First-principles data

## Al5B20C2N23 (space group P1), middle pair
hybrid DFT (HSE06) results
remark: doubtful: it includes the strain energy of another functional's geometry
interaction energy of the pair (negative for attraction): -0.603 eV

## RuCo4Ni (space group Amm2), (110) surface, 6.4 Å film
WC results
work function: 4.3 eV

## In5AlAs4Sb2 (space group P1), tin substituting for antimony (next to 1 Al and 3 In), substitution level 1/4
DFT (r2SCAN) results
lattice constant a: 4.315 Å
lattice constant b: 7.216 Å
lattice constant c: 11.62 Å
mean distance from the doped site to its 4 nearest neighbours: 2.742 Å
change in volume per atom: -0.047 %

## Hf2VSnSe8 (space group P2/m), free-standing 2D crystal, 2-layer
GAM results
remark: not the ground state; doubtful
work function: 5.3 eV

## pyrite-type GeN2, arsenic substituting for germanium, substitution level 1/8
DFT (r2SCAN) results
lattice constant a: 4.720 Å
mean distance from the doped site to its 6 nearest neighbours: 2.091 Å
change in volume per atom: 2.415 %

## Ta2RuCo3Ni2 (space group Cmmm)
r2SCAN+rVV10 results
density of states within about 0.4 eV of the Fermi level: 0.474 states/eV per atom
spin polarisation near the Fermi level: -53.09 %
largest spin moment on one atom: 1.122 μB
energy of mixing from Ta2RuCo5 and Ta2RuNi5 in the Cmmm structure: -44.62 meV/atom

## (100) LaRh2Si2 surface (space group I4/mmm), slab thickness = 6.1 Å
WC results
work function: 4.1 eV

## magnesium sesquicarbide (space group C2/m), nitrogen substituting for carbon (5-fold site), substitution level 1/36
hybrid DFT (HSE06) results
theoretical widest gap near the Fermi level: 1.958 eV
theoretical gap between filled and empty levels: 0.000 eV

## (100) Ru2Si surface (space group C2/m), slab thickness = 14.6 Å
DFT (PBEsol) results
mean distance to the nearest neighbour: 2.395 Å
distance between the film's outermost nuclei: 13.71 Å
shortest distance between two atoms: 2.345 Å

## In2Ga5As2Sb5 (space group P1)
DFT (r2SCAN) results
lattice constant a: 4.325 Å
lattice constant b: 9.659 Å
lattice constant c: 10.62 Å

## Sr2Ni9Ga (space group Cmmm), cadmium substituting for gallium, substitution level 1/4
DFT (PBEsol) results
density of states within about 0.4 eV of the Fermi level: 1.339 states/eV per atom
spin polarisation near the Fermi level: -24.40 %
net spin moment of the cell: 7.578 μB
largest spin moment on one atom: 0.383 μB

## Ba2MgF6 (space group I4/mmm)
optPBE-vdW results
remark: doubtful
hole mass (harmonic mean over directions): 2.557 m_e

## Cu4O3 (space group I41/amd), P substituting for Cu (4-fold site), 1 in 16
BEEF-vdW results
density of states within about 0.4 eV of the Fermi level: 0.437 states/eV per atom
spin polarisation near the Fermi level: 6.52 %
net spin moment of the cell: 2.338 μB
largest spin moment on one atom: 0.323 μB

## (0001) Ni2Sn3 surface (space group R-3c), slab thickness = 10.9 Å
DFT (PBEsol) results
work function: 4.1 eV

## ZrIrSb (space group P-42m)
PET-OMat-S (machine-learned potential) results
elastic constant C44: 60.41 GPa
highest zone-centre vibration of the computed cell: 253.4 cm⁻¹
Poisson's ratio (Hill average): 0.307
longitudinal speed of sound in a polycrystal: 4.628 km/s
transverse speed of sound in a polycrystal: 2.443 km/s
elastic Debye temperature: 290.4 K
experiment: ZrIrSb (F-43m): longitudinal speed of sound = 4.479 km/s (polycrystal, 97% dense, 295 K, ultrasonic measurement), transverse speed of sound = 2.486 km/s (polycrystal, 97% dense, 295 K, ultrasonic measurement), Debye temperature = 297 K (polycrystal, 97% dense, from elastic constants, from ultrasonic sound speeds)

## HfSSe (space group C2/m), free-standing 2D crystal, 2-layer
HISS results
ionization energy: 6.8 eV

## MgY6Ru5 (space group Immm)
mBEEF results
remark: doubtful: it includes the strain energy of another functional's geometry
formation energy: -0.3 eV per atom

## CrWN2 (space group R3m)
PBEsol+DMFT results
remark: not the ground state
theoretical band gap: 0.0 eV

## CeCoGe3 (space group I4mm), (100) surface, 6.4 Å film
optPBE-vdW results
density of states within about 0.2 eV of the Fermi level: 1.545 states/eV per atom
spin polarisation near the Fermi level: 60.11 %
largest spin moment on one atom: 0.691 μB

## La3RhNi2Sn3, slab cut parallel to the (10-10) plane, thickness: approx. 13 Å, indexing: ordered cell
optB88-vdW results
density of states within about 0.2 eV of the Fermi level: 0.567 states/eV per atom

## ScGa2Al3N6 (space group P3m1), neutral nitrogen-site vacancy (site 6 of 6), calculated in a cell of 36 atoms
hybrid DFT (HSE06) results
theoretical widest gap near the Fermi level: 3.245 eV
theoretical gap between filled and empty levels: 0.000 eV

## tin dioxide (space group P-3m1), free-standing 2D crystal, 2-layer
HSE06@PBE results
theoretical smallest direct gap: 4.373 eV
experiment: bulk SnO2 (P42/mnm): band gap = 3.6 eV (bulk)

## ordered Ba0.5Sr0.5Ga2O4 (space group P-31m)
hybrid DFT (HSE06) results
theoretical widest gap near the Fermi level: 4.584 eV
theoretical gap between filled and empty levels: 4.584 eV

## (11-20) Y4SnC2Bi surface (space group P-6m2), slab thickness = 5.4 Å
DFT (PBEsol) results
theoretical band gap: 0.0 eV

## (100) nickel monosilicide surface (space group Pmmn), slab thickness = 4.4 Å
DFT (LDA) results
remark: doubtful
work function: 4.7 eV
experiment: NiSi (Pnma): work function = 4.82 eV

## chromium sulfide chloride (space group Pmmn), free-standing 2D crystal, 2-layer
DFT (r2SCAN) results
magnetic moment: 1.0 μB per atom

## Zr2TiIn (space group P4/mmm), niobium substituting for zirconium, substitution level 1/16
PET-MAD-S 1.6 (machine-learned potential) results
substitution energy: 0.3 eV

## TiTa2Nb6 (space group C2/m), neutral titanium-site vacancy, 36-atom supercell, referenced to the pure elements
r2SCAN+SOC results
remark: doubtful: it includes the strain energy of another functional's geometry
formation energy: 3.0 eV

## Ti4Mo4C3N5 (space group P3m1)
hybrid DFT (HSE06) results
density of states within about 0.4 eV of the Fermi level: 0.372 states/eV per atom

## CsFeMo2O8 (space group P-3m1)
PBEsol+DMFT results
remark: not the ground state
largest lasting moment of a d shell in the paramagnet: 4.633 μB
largest instantaneous moment of a d shell: 4.670 μB

## TmAl3B4O12 (space group R32)
r2SCAN+SOC results
remark: doubtful
largest spin moment on one atom: 1.872 μB
largest orbital moment on one atom, in size: 1.054 μB

## TiRuRhZn, slab cut parallel to the (110) plane, thickness ≈ 9 Å, Ir substituted for the outermost Rh
HISS+SOC results
work function: 4.7 eV